TaNbN2 [No. 25] was studied in PET-MAD-S 1.6 (machine-learned potential), where its energy of formation equals -1.4 eV/atom.
Fe2CoNi [R3m] was studied in EAM (force field), where its shear modulus (Hill average) equals 45.18 GPa, its Young's modulus (Hill average) equals 122.3 GPa, its elastic constant C11 equals 250.1 GPa, its elastic constant C12 equals 103.0 GPa, its elastic constant C13 equals 69.93 GPa and its elastic constant C33 equals 270.4 GPa.
Within MS2, PbTiO2Te [No. 99] is found to have a theoretical band gap of 0.4 eV.
Within MACE-MPA-0 (machine-learned potential), InGaAsSb [No. 17] is found to have a lowest optical phonon at the zone centre (negative if imaginary) of 43.89 cm⁻¹.
Ge13C3 [No. 8] was studied in GFN1-xTB (tight binding) (remark: doubtful: it relaxed to a cell whose proportions differ from the given one's by over 8%), where its shear modulus (Hill average) equals 33.21 GPa, its Young's modulus (Hill average) equals 87.61 GPa, its Poisson's ratio (Hill average) equals 0.319, its Vickers hardness (empirical estimate) equals 5.014 GPa, its longitudinal speed of sound in a polycrystal equals 4.948 km/s and its transverse speed of sound in a polycrystal equals 2.550 km/s.
Within PBEsol+U, GdPtHgMg [No. 216] (at 3 GPa) is found to have a density of states within about 0.2 eV of the Fermi level of 0.564 states/eV per atom, a spin polarisation near the Fermi level of 0.41 % and a largest spin moment on one atom of 6.926 μB.
RuIrNiAl3 [P4mm] was studied in DFT-LDA, where its density of states within about 0.2 eV of the Fermi level equals 0.281 states/eV per atom.
Sn [R-3] was studied in AM05, where its volume equals 31 Å³/atom. In experiments on Sn (I41/amd), the volume is 27.05 Å³/atom (diffraction).
AuCu3Sn4 [No. 12] was studied in r²SCAN, where its volume equals 20 Å³/atom.
Within DFT-LDA, Ti2NbCo8Cu [No. 25] (+2% biaxial strain in the (001) plane) is found to have a density of states within about 0.4 eV of the Fermi level of 1.407 states/eV per atom.
Within PBE+D3(BJ), BiSbTe4 [No. 187] is found to have a density of states within about 0.2 eV of the Fermi level of 0.703 states/eV per atom.
Within GFN1-xTB (tight binding), W2S3Se [No. 187] (P-6m2 order with 20% unlike pairs) (remark: doubtful: it relaxed to a cell whose proportions differ from the given one's by over 8%) is found to have a theoretical band gap of 0.7 eV.
ZrTaSi2 [No. 123] was studied in MACE-MPA-0 (machine-learned potential), where its energy of formation equals -0.4 eV/atom.
Within MACE-MPA-0+D3(BJ) (machine-learned potential), ScAlN2 [No. 12] (+0.8% biaxial strain in the (010) plane) is found to have a volume of 10 Å³/atom.
Within GGA-PBE, α-Sr2VO4 [I4/mmm] is found to have a density of states within about 0.2 eV of the Fermi level of 0.316 states/eV per atom, a spin polarisation near the Fermi level of 82.54 % and a largest spin moment on one atom of 0.748 μB.
Within DFT-LDA, InGa2SbAs2 [No. 156] is found to have a lowest optical phonon at the zone centre (negative if imaginary) of 40.28 cm⁻¹.
Within PBE+SOC, VW3 [No. 65] (-1% biaxial strain in the (001) plane) is found to have a density of states within about 0.2 eV of the Fermi level of 0.452 states/eV per atom.
Within Stillinger-Weber (force field), Hg3Se2Te [P63mc] is found to have a volume of 30 Å³/atom.
Within GGA-PBE, RuPtPdNi [No. 47] (+1.5% shear strain between [001] and [010]) is found to have a density of states within about 0.2 eV of the Fermi level of 1.500 states/eV per atom.
Within HSE06@PBE, CdGa2GeN4 [No. 82] (+1.5% biaxial strain in the (001) plane) is found to have a theoretical smallest direct gap of 2.013 eV.
Ca3W2O9 [No. 167] was studied in MACE-MPA-0 (machine-learned potential), where its volume equals 13 Å³/atom.
Within rigid-ion Morse (force field), SnSiO4 [No. 113] is found to have a volume of 10 Å³/atom.
tetragonal perovskite BaTiO3 (+1.6% biaxial strain in the (110) plane) was studied in PBEsol0, where its theoretical band gap equals 3.9 eV. Experiment gives unstrained BaTiO3 (P4mm) a band gap of 3.3 eV.
Within GGA-PBEsol, AlNi [No. 166] is found to have a volume of 12 Å³/atom. Experiment gives AlNi (Pm-3m) a volume of 11.96 Å³/atom (diffraction).
Ta6NbC7 [No. 71] was studied in r²SCAN+rVV10, where its volume equals 11 Å³/atom.
Bh CoPt was studied in optB86b-vdW, where its energy of formation equals 0.0 eV/atom. Measurements on CoPt (P4/mmm) find a formation enthalpy of -25 kJ/mol (thermochemical compilation).
Within DFT-LDA, Sn2GeSiO8 [Pm] (+0.75% biaxial strain in the (001) plane) is found to have a mean electron mass of 0.23 m_e.
Within GGA-PBEsol, InGa4As5 [No. 119] (-2% biaxial strain in the (110) plane) is found to have a theoretical band gap of 0.2 eV. Measurements on Ga0.8In0.2As (alloy, F-43m) find a band gap of 1.13 eV (film, 300 K, direct; epitaxial single crystal on (100) GaAs, n = 1e17-1e18 cm-3, electroreflectance).
LiZr3Se6 [No. 164] was studied in GGA-PBE, where its density of states within about 0.2 eV of the Fermi level equals 0.283 states/eV per atom.
Sr2TiSnO6 [I4/m] was studied in optB88-vdW, where its theoretical smallest direct gap equals 2.748 eV.
Within optB86b-vdW, TaVC2 [No. 123] is found to have an energy of formation of -0.6 eV/atom.
NbWS3Te [No. 156] (+3% biaxial strain in the (0001) plane) was studied in r²SCAN+rVV10, where its density of states within about 0.2 eV of the Fermi level equals 0.695 states/eV per atom.